AlAsO4 (I-4): theory against experiment

Volume: calculated: r²SCAN+rVV10 15.74 Å³/atom | lab: 13.29 Å³/atom (diffraction)